Calculated properties

Measurements on unstrained AgAlSe2 (I-42d) find a volume of 23.83 Å³/atom (diffraction). According to r2SCAN, tetragonal silver aluminum diselenide (AgAlSe2) (P-4m2) (+3% biaxial strain in the (001) plane) has a volume of 25.1 Å³ per atom.
At the rVV10 level, tetragonal neptunium antimonide (NpSb) (P4/mmm) shows a formation energy of -0.36 eV per atom.
According to HSE06, tetragonal LaNiAs2 (P4/nmm) has a density of states within about 0.2 eV of the Fermi level of 0.400 states/eV per atom.
According to PBEsol, cubic Pb2ErSbO6 (Fm-3m) has a density of 9.303 g/cm³, a mean distance to the nearest neighbour of 2.188 Å, a lattice constant a of 8.295 Å and a mean distance from the Sb site to its 6 nearest neighbours of 1.977 Å.
At the HSE03 level, Zr2FeSi2 (C2/m) shows a volume of 15.8 Å³ per atom.
According to mBEEF, Mn2Co2Al7 (C2/m) (+2% biaxial strain in the (001) plane) has a calculated band gap of 0.00 eV.
According to B3PW91, trigonal In2GaAlAs4 (P3m1) (on the lattice of In2GaAlP4) has a calculated smallest direct gap of 1.418 eV.
According to rVV10, Si2HCl5 (P21/c) (+2.4% uniaxial strain along [001]) has a volume of 25.7 Å³ per atom.
At the sX-LDA level, orthorhombic Al2InAs3 (Cmc2_1) (+0.75% uniaxial strain along [001]) shows a calculated band gap of 1.55 eV.
According to vdW-DF-cx, WO2 (R3m) has a bulk modulus of 114 GPa.
According to PET-OMat-S (machine-learned potential), monoclinic CdAsP (C2) has a bulk modulus of 37 GPa.
According to revTPSS, InMo (P4/nmm) has a density of states within about 0.2 eV of the Fermi level of 0.492 states/eV per atom.
According to BLYP, hexagonal PdPtNi6 (P-6m2) (spins ferromagnetic) has a net magnetic moment of 0.58 μB per atom.
According to LDA, cubic ScNi2 (Fd-3m) (at 2.5 GPa) has a density of states within about 0.2 eV of the Fermi level of 0.654 states/eV per atom.
At the r2SCAN level, rhombohedral In4Ga2AlP7 (R3m) (+1% uniaxial strain along [1-100]) shows a lattice constant a of 4.065 Å, a lattice constant c of 69.35 Å, a density of 4.258 g/cm³, a mean distance to the nearest neighbour of 2.430 Å, a shortest distance from P to its first shell of neighbours of 2.354 Å and a longest distance from P to its first shell of neighbours of 2.562 Å.
According to BEEF-vdW, orthorhombic Ta3C4 (Immm) (remark: doubtful: the cell's symmetry or starting geometry may have kept it from a lower structure) has a formation energy of 0.31 eV per atom.